First-principles data

Task: estimate the TM result for Ti2CuAg3 [P-6m2] (-1.5% biaxial strain in the (11-20) plane).
Answer: density of states within about 0.2 eV of the Fermi level 0.734 states/eV per atom, energy relative to the unstrained cell 6.477 meV/atom and mean in-plane stress, positive in tension -4.141 GPa

Q: What does PBEsol give for GaAl4P4As [R3m]?
A: The transverse speed of sound in a polycrystal is 3.895 km/s and the elastic Debye temperature is 468.8 K.

Task: estimate the r2SCAN+D3(BJ) result for 1T-TiSe2 (remark: without LO-TO splitting).
Answer: highest zone-center phonon frequency 306 cm⁻¹

Task: estimate the PET-OMAD-S (machine-learned potential) result for Ag2Zn2In2TeSe5 [P1].
Answer: bulk modulus 52 GPa

Task: estimate the r2SCAN result for NiPt5Fe2 [I4/mmm] ((001) in-plane biaxial strain of -2.4%).
Answer: lattice constant a 5.348 Å, lattice constant c 7.767 Å, density 17.13 g/cm³, mean distance to the nearest neighbour 2.674 Å, shortest distance from Ni to its first shell of neighbours 2.674 Å and longest distance from Ni to its first shell of neighbours 2.710 Å

Q: What does PBEsol give for K3AgO2 [Ibam]?
A: The shear modulus (Hill average) is 9.43 GPa, the Young's modulus (Hill average) is 25.84 GPa, the Poisson's ratio (Hill average) is 0.370, the longitudinal speed of sound in a polycrystal is 3.591 km/s and the transverse speed of sound in a polycrystal is 1.630 km/s.

Task: estimate the PBEsol+DMFT result for B2 FeSi ((001) in-plane biaxial strain of +1%).
Answer: largest lasting moment of a d shell in the paramagnet 0.118 μB, largest instantaneous moment of a d shell 1.560 μB and mass enhancement of the quasiparticles 1.293

Q: What does HSE06 give for LaNbO4 [I41/a]?
A: The theoretical band gap is 5.9 eV.
Measurements on LaNbO4 (C2/c) find an optical gap of 4.35 eV (from a fit that allows for excitons, at an unstated temperature, by diffuse reflectance, on a powder).

Q: What does r2SCAN give for HfSn2GeO8 [Imm2]?
A: The hole mass (harmonic mean over directions) is 1.580 m_e.

Task: estimate the SevenNet-l3i5 (machine-learned potential) result for MgTiIrRh [F-43m].
Answer: lowest optical phonon at the zone centre (negative if imaginary) 24.58 cm⁻¹

Task: estimate the r2SCAN result for low-cristobalite GaPO4.
Answer: elastic Debye temperature 368.7 K

Task: estimate the r2SCAN result for MgBe2Zn2S5 [R3m].
Answer: lowest optical phonon at the zone centre (negative if imaginary) 50.08 cm⁻¹, mean lattice thermal conductivity at 300 K 14.86 W/(m K), lattice thermal conductivity across the c axis at 300 K 18.57 W/(m K) and mean lattice thermal conductivity at 300 K with a single isotope of each element 15.50 W/(m K)

Task: estimate the r2SCAN+D3(BJ) result for K4H3F [I4/mmm] (under 6 GPa).
Answer: static dielectric constant 5

Task: estimate the PBEsol+D3(BJ) result for Ag2HgGeS2Te2 [Fmm2].
Answer: density of states within about 0.2 eV of the Fermi level 0.085 states/eV per atom

Q: What does r2SCAN+rVV10 give for Ti3MoCuNi [I4/mmm] ((110) in-plane biaxial strain of +2%)?
A: The volume is 15 Å³ per atom.

Task: estimate the r2SCAN result for K3GeSe3 [C2/m].
Answer: formation energy -1.2 eV per atom

Q: What does r2SCAN give for BaNbNO2 [P4mm]?
A: The bulk modulus is 107 GPa.

Task: estimate the DD-r2SCANH result for CdMg4O5 [I-4m2] (shear strain of +6.75% between the [001] and [100] directions).
Answer: theoretical smallest direct gap 4.825 eV

Task: estimate the SevenNet-0 (machine-learned potential) result for infinite-layer CaCuO2 (uniaxial strain ε = +2% along [100]).
Answer: energy relative to the unstrained cell 2.645 meV/atom and uniaxial stress, positive in tension 3.472 GPa

Task: estimate the PBEsol result for Ta2NbRu [Fm-3m].
Answer: volume 16 Å³ per atom

Task: estimate the SevenNet-l3i5 (machine-learned potential) result for ScNb3Zr2 [P-62m].
Answer: lowest optical phonon at the zone centre (negative if imaginary) 62.98 cm⁻¹

Task: estimate the LDA (VWN) result for Zr4RuRh [P4/mmm].
Answer: density of states within about 0.2 eV of the Fermi level 0.829 states/eV per atom

Task: estimate the HISS result for Zn6In2N [Fm-3m] (remark: without LO-TO splitting).
Answer: highest zone-center phonon frequency 248 cm⁻¹

Q: What does GAM give for In2Ga3As2Sb3 [R3m]?
A: The formation energy is -0.1 eV per atom.

Q: What does PET-OMAD-S+D3(BJ) (machine-learned potential) give for GaAl2P3 [P3m1] (uniaxial strain ε = -2.4% along [0001])?
A: The energy relative to the unstrained cell is 4.997 meV/atom and the uniaxial stress, positive in tension is -3.345 GPa.

Q: What does MS0 give for SrYRu2Ge2 [P4mm]?
A: The theoretical band gap is 0.0 eV.

Q: What does HSE06 give for MnPt [P4/mmm]?
A: The density of states within about 0.4 eV of the Fermi level is 0.241 states/eV per atom, the highest zone-centre vibration of the computed cell is 226.8 cm⁻¹ and the largest spin moment on one atom is 4.406 μB.
When it is measured, the ordered moment is 4.3 μB (for Mn, atomically ordered).

Task: estimate the PET-MAD-S 1.6 (machine-learned potential) result for Zr3RhIn3Ge2 [P-62m] (remark: doubtful: the cell is unstable against strain in DFT).
Answer: elastic constant C44 57.60 GPa, Poisson's ratio (Hill average) 0.353, longitudinal speed of sound in a polycrystal 4.419 km/s, transverse speed of sound in a polycrystal 2.104 km/s and elastic Debye temperature 261.9 K

Task: estimate the r2SCAN result for InSc [P4/mmm].
Answer: resistivity from phonons at 300 K (in the basal plane) 21.92 μΩ cm, resistivity from phonons at 300 K (along c) 17.24 μΩ cm, electron-phonon coupling constant λ 0.184 and electrons' mean free path at 300 K 8.500 nm

Q: What does MACE-MPA-0 (machine-learned potential) give for MoNi2Ru [P4/mmm]?
A: The elastic constant C44 is 146.4 GPa, the Poisson's ratio (Hill average) is 0.324, the longitudinal speed of sound in a polycrystal is 6.038 km/s, the transverse speed of sound in a polycrystal is 3.082 km/s and the elastic Debye temperature is 438.1 K.

Task: estimate the HSE06 result for In2AlBSb4 [Amm2].
Answer: formation energy 0.1 eV per atom

Q: What does PBEsol give for velikite (Cu2HgSnS4) ((001) in-plane biaxial strain of -1.5%)?
A: The energy relative to the unstrained cell is 2.145 meV/atom and the mean in-plane stress, positive in tension is -1.106 GPa.